Calculated properties

crystal; symmetry; system; functional; cell volume per atom [Å^3/atom]; experiment
Au₂Nb₃; I4/mmm, tetragonal; +3% uniaxial strain parallel to [100]; DFT (r2SCAN); 18; unstrained Au2Nb3 (I4/mmm): volume 17.34 Å³/atom (diffraction)